First-principles data

Ru2CoNiAl4 (space group R-3m), +3.6% uniaxial strain along [0001] by DFT (PBE) -> mean atomic volume 12.9 Å³/atom
TlFeO3 (space group R-3c) by DFT (r2SCAN) (remark: doubtful) -> mean atomic volume 11.7 Å³/atom; vs experiment: TlFeO3 (Pnma): volume 11.28 Å³/atom (diffraction)
Mg2GeSiO6 (space group R3), -1.2% biaxial strain in the (0001) plane by MACE-MPA-0+D3(BJ) (machine-learned potential) -> mean atomic volume 9.2 Å³/atom
W (tungsten) by CHGNet 0.3.0 (machine-learned potential) -> mean atomic volume 16.2 Å³/atom; vs experiment: volume 15.85 Å³/atom (298 K, diffraction)
tetragonal YAg₂ intermetallic (space group I4/mmm) by MACE-MPA-0 (machine-learned potential) -> mean atomic volume 21.8 Å³/atom
trigonal HfZrVSe₆ (hafnium zirconium vanadium selenide) (space group P3m1) by DFT (PBEsol) -> mean atomic volume 22.2 Å³/atom
Lu2GaAlO6 (space group Cm) by DFT (PBE) -> mean atomic volume 12.0 Å³/atom
Pb3Sn5 (space group C222) by DFT (LDA) -> mean atomic volume 27.2 Å³/atom